r²SCAN run on Sr₂Au₆Zn₃ in R3̄c, #167, neutral Sr monovacancy, calculated in a cell of 44 atoms finished: mean radial displacement of the defect's first coordination shell (positive outward) = -0.039 Å, maximum host-atom displacement = 0.170 Å
SCAN+rVV10 run on ZrS in P4/nmm, #129, Lu substituting for Zr, substitution level 1/16 (remark: doubtful: it includes the strain energy of another functional's geometry) finished: substitution energy E_sub = -0.6 eV
HSE run on Rb2LiVO4 in Cmc21 finished: computed maximum gap around the Fermi energy = 5.630 eV, computed energy gap between occupied and unoccupied states = 5.630 eV; vs measured: optical gap = 3.8 eV (at an unstated temperature, by diffuse reflectance, on a polycrystalline sample)
PET-OMAD-S (machine-learned potential) run on HgZn₃S₄ (112̄0) in P3m1, #156, thickness t = 7.7 Å finished: surface energy per unit area = 0.3 J/m²
r²SCAN run on V10Mo in C2/m, (001) surface, 11.2 Å film finished: mean nearest-neighbour (NN) spacing = 2.453 Å, slab thickness d between the centres of the outermost atoms = 10.08 Å, separation of the closest pair of atoms = 2.317 Å
r²SCAN run on Ga₄NPAs₂ in Pmm2, #25, Sb substituting for N, substitution level 1/4 (remark: doubtful: the average over energy may be far from the value at the Fermi level itself, and can even change the other way) finished: D(E) averaged from about 0.4 eV below to about 0.4 eV above EF = 0.038 states/eV per atom
SevenNet-l3i5 (machine-learned potential) run on K₂PdF₃Br in Amm2, #38 (remark: without LO-TO splitting) finished: highest Γ-point phonon frequency = 439 cm-1
GGA-PBEsol run on CaZn₄Si₃ in P4/mmm, #123, neutral Si monovacancy (8-fold site), 32-atom supercell, referenced to the pure elements finished: energy of formation = 0.1 eV